HfO<sub>8</sub>Sn<sub>3</sub> (P-4m2), P = 4 GPa / PBE / relative change in volume ΔV/V<sub>0</sub> -2.613 %
NbBGe2 (R3m), at 5 GPa / SevenNet-0 (machine-learned potential) / volume per atom 14.7 Å³ per atom
Ag<sub>2</sub>Au<sub>3</sub> (P4/mmm) / PET-OMat-S (machine-learned potential) (remark: without LO-TO splitting) / highest phonon wavenumber at q = 0 (without LO–TO splitting) 139 cm⁻¹
Pb2MgSeTe2 (P3m1), at 3 GPa / LDA / volume per atom 27.0 Å³ per atom
SSeZn<sub>2</sub> (Pmn2<sub>1</sub>) / PBEsol / lattice parameter a 3.877 Å / lattice constant b 6.724 Å / unit-cell parameter c 6.364 Å / density 4.841 g/cm^3 / ⟨d<sub>NN</sub>⟩ 2.347 Å / shortest Zn nearest-neighbor distance 2.317 Å
VPtTe4 (P2/m) / PBE+D3(BJ) / D(E) averaged from about 0.2 eV below to about 0.2 eV above E<sub>F</sub> 0.586 states/eV per atom / spin polarization near the Fermi level 45.49 % / maximum site-projected spin moment 1.612 Bohr magnetons
Ta5CN4 (R-3m) / SevenNet-l3i5 (machine-learned potential) / volume per atom 10.9 Å³ per atom
GeSi (Pmm2), (001) in-plane biaxial strain of +3% / GFN1-xTB (tight binding) / calculated energy gap 0.17 eV; vs experimental value: Si0.5Ge0.5 (alloy, amorphous): optical gap 1.45 eV (film, hydrogenated a-Si,Ge:H, about 50 at.% Ge, glow discharge, Tauc plot)
AlB<sub>2</sub>Fe<sub>2</sub> (Cmmm) / r2SCAN+rVV10 / calculated energy gap 0.00 eV; vs experimental value: band gap 0 eV (metallic, no gap)
C<sub>4</sub>Cs<sub>4</sub>CuRh (P-3m1), (11-20) in-plane biaxial strain of +1.5% / vdW-DF / volume per atom 31.0 Å³ per atom
C<sub>2</sub>Ta<sub>3</sub> (P6<sub>3</sub>/mmc) / MACE-MPA-0 (machine-learned potential) / formation energy per atom -0.42 eV atom⁻¹
brannerite-type cadmium metavanadate, (010) in-plane biaxial strain of +2% / r2SCAN+rVV10 / CBM effective mass 1.64 mₑ
CuO<sub>2</sub>Zn (P-4m2) / LAK / net magnetization 0.25 μB/atom
Al<sub>2</sub>GaInN<sub>4</sub> (P-42m), uniaxial strain ε = -1.6% along [001] / PET-OMat-S (machine-learned potential) / volume per atom 12.1 Å³ per atom
Ga<sub>8</sub>P<sub>7</sub>Sb (Cm) / WC / directional harmonic mean hole mass ⟨1/m<sub>h</sub>*⟩⁻¹ 0.178 mₑ
MgZn (P-6m2), (0001) in-plane biaxial strain of +0.75% / LDA / lattice parameter a 3.020 Å / unit-cell parameter c 4.356 Å / density 4.328 g/cm^3 / ⟨d<sub>NN</sub>⟩ 2.790 Å / min. Zn–1NN distance 2.790 Å / maximum first-shell Zn–neighbour separation r<sub>max</sub> 3.020 Å